C2H4CdIN5 (P21/c): calculated and measured properties

Volume. Measurements give 13.88 Å³/atom (293 K, diffraction). Calculations give 13.43 Å³/atom with r2SCAN+rVV10.